Au6AgIn2, (100) film, about 9 Å thick, with Cu for the outermost In; HSEsol; calculated E_gap 0.00 eV
Sr₃InO [P6₃/mmc, hexagonal]; MACE-MPA-0 (machine-learned potential); enthalpy of formation -1.33 eV atom⁻¹
ScPt5Pd2 [C2/m]; HSE; electronic density of states near the Fermi level (within about 0.4 eV) 0.657 states/eV per atom
MgAu₆Zn₅(0 0 1) surface [Immm, orthorhombic], 13.1 Å thick; GGA-PBEsol; workfunction 4.87 eV
Zr₆PdSe₂, thin film exposing the (101̄0) face, thickness t ≈ 13 Å (ordered-cell indices); HSE; calculated E_gap 0.00 eV
SrPt₃ [R3̄m, rhombohedral], neutral V_{Sr} (20-fold site), supercell of 36 atoms; GGA-PBEsol; electronic density of states near the Fermi level (within about 0.4 eV) 0.603 states/eV per atom
NbMo₄Pt₂Cu [P4̄m2, tetragonal], Pd_{Cu}, 1 in every 4 substituted; MACE-MPA-0 (machine-learned potential); substitutional energy -0.55 eV
B1 uranium monoantimonide, neutral U_{Sb}, antimony-rich, 32 atoms/cell; SevenNet-l3i5 (machine-learned potential); energy of formation 3.00 eV
α′-CoFe, In_{Fe}, 1 in every 16 substituted; PET-OMat-S (machine-learned potential); substitutional energy 0.65 eV
Sr₃In₄Ge₂(0 1 0) surface [C2/m, monoclinic], 9.2 Å thick; BEEF-vdW (remark: doubtful: it includes the strain energy of another functional's geometry); E_surf 0.59 J/m²
Mg₂LaAu₄Zn(101̄0) surface [R3̄m, rhombohedral], 3.9 Å thick; r2SCAN+D3(BJ); electronic density of states near the Fermi level (within about 0.2 eV) 0.440 states/eV per atom
Cr3Ge [Pm-3n], Cd substituting for Cr, 1 in 24; r²SCAN (remark: doubtful); electronic density of states near the Fermi level (within about 0.4 eV) 0.700 states/eV per atom; spin polarization ratio near the Fermi energy -1.26 %; M_tot per cell 3.26 μB; maximum atom-resolved spin moment 2.109 μB
GdLuTi₄Ir₄ [Cmmm, orthorhombic]; GGA-PBEsol; enthalpy of formation -0.76 eV atom⁻¹
ZrTiAg, thin film exposing the (101) face, thickness ≈ 10 Å; r²SCAN; workfunction 3.78 eV
CaRuGa₂(112̄0) surface [R3̄m, rhombohedral], 8.4 Å thick; r²SCAN; average nearest-neighbour interatomic distance 2.615 Å; slab thickness between the outermost nuclei 6.824 Å; minimum atomic pair distance r_min 2.410 Å
CsMnF₄ [P4/n, tetragonal]; TM; maximum atom-resolved spin moment 3.692 μB; vs experiment: ordered moment = 4 μB (for Mn, 2.2 K, neutron powder diffraction)
Ag₃Sn [I4/mmm, tetragonal]; MS0; electronic density of states near the Fermi level (within about 0.2 eV) 0.277 states/eV per atom; mean Fermi speed 9.549 10⁵ m/s
BaSr4InAl5 [P-6m2], Sn substituting for Al (3-fold site), 1 in 20; r²SCAN; unit-cell edge length a 5.892 Å; length of lattice vector c 11.08 Å; mean distance between the dopant and its 3 nearest neighbours 2.860 Å; relative change in mean atomic volume 0.270 %
Cd2SSe [Pmm2], neutral Cd vacancy (site 2 of 6), 32-atom cell, from the pure elements; HSE (remark: doubtful: it includes the strain energy of another functional's geometry); energy of formation 5.10 eV
Nb₃Pd [Pm3̄n, cubic], neutral V_{Pd}, supercell of 32 atoms; r²SCAN; electronic density of states near the Fermi level (within about 0.4 eV) 1.048 states/eV per atom
Hf3Zr4CN6 [P1], neutral Zr vacancy (site 2 of 4), 28-atom cell, from the pure elements; r2SCAN+SOC (remark: doubtful: it includes the strain energy of another functional's geometry); energy of formation 3.67 eV
ordered Ga₀.₈In₀.₂As₀.₂P₀.₈ [C2, monoclinic]; r²SCAN; volume per atom 21.7 Å³ per atom
BaTi₄O₆ [P4/mmm, tetragonal], neutral V_{O} (6-fold site), supercell of 33 atoms; PBEsol+DMFT; largest long-lived d-shell local moment in the paramagnetic state 0.244 μB; maximum instantaneous local moment of a d shell 1.457 μB
BaScCuTe₃ [Cmcm, orthorhombic], La_{Ba}, 1 in every 6 substituted; GGA-PBEsol; calculated electronic gap between occupied and empty levels 0.000 eV